First-principles data

Ge4SSe3 [Pm], at 4 GPa
functional: rev-vdW-DF2
volume per atom: 20.8 A^3/atom

Cd2 Mg1 S5 Zn2 [R3m, rhombohedral]
functional: DFT (PBE)
volume per atom: 23.1 A^3/atom

Br1 In3 O4 [P4/mmm, tetragonal], at a pressure of 4 GPa
functional: SevenNet-l3i5 (machine-learned potential)
volume per atom: 15.4 A^3/atom

ordered Sc0.6Al0.4N [I4/mmm, tetragonal]
functional: DFT (PBEsol)
volume per atom: 10.2 A^3/atom

C4 Ge1 Sn1 Ta4 [P3m1, trigonal]
functional: DFT (r2SCAN)
volume per atom: 15.9 A^3/atom

Sr2HfZrO6 [Pmm2]
functional: DFT (PBEsol)
volume per atom: 14.0 A^3/atom

Fe1 Pt1 Sb1 [P-62m, hexagonal], at a pressure of 4 GPa
functional: MACE-MPA-0 (machine-learned potential)
volume per atom: 16.6 A^3/atom

ordered Zr0.6Ti0.4O2 [I4/mmm, tetragonal], at a pressure of 3 GPa
functional: MACE-MPA-0 (machine-learned potential)
volume per atom: 10.5 A^3/atom

Bi1 Li2 S4 Sb1 [Pmma, orthorhombic], at a pressure of 1 GPa
functional: DFT-LDA
volume per atom: 20.0 A^3/atom

zincblende niobium nitride
functional: SevenNet-l3i5 (machine-learned potential)
volume per atom: 13.7 A^3/atom
expt.: NbN (Fm-3m): volume = 10.50 Å³/atom (diffraction)

Au2Na [Fd-3m], +0.75% uniaxial strain along [110]
functional: DFT (PBEsol)
volume per atom: 20.3 A^3/atom
expt.: unstrained Au2Na (Fd-3m): volume = 20.16 Å³/atom (diffraction)

Al1 In1 O3 [P63/mmc, hexagonal], at a pressure of 3 GPa
functional: SevenNet-0+D3(BJ) (machine-learned potential)
volume per atom: 10.9 A^3/atom

R-phase bismuth ferrite
functional: MACE-MPA-0 (machine-learned potential)
remark: not the ground state
volume per atom: 13.1 A^3/atom
expt.: volume = 12.46 Å³/atom (298 K, diffraction)

Bi1 Cu3 In1 Pd1 [P-6m2, hexagonal], at a pressure of 8 GPa
functional: DFT (PBE)
volume per atom: 16.3 A^3/atom

Au3 Co1 Cu2 In6 [P2/m, monoclinic]
functional: DFT (PBE)
volume per atom: 21.1 A^3/atom

La1 Mg1 O4 Y1 [I4mm, tetragonal]
functional: MACE-MPA-0 (machine-learned potential)
volume per atom: 13.1 A^3/atom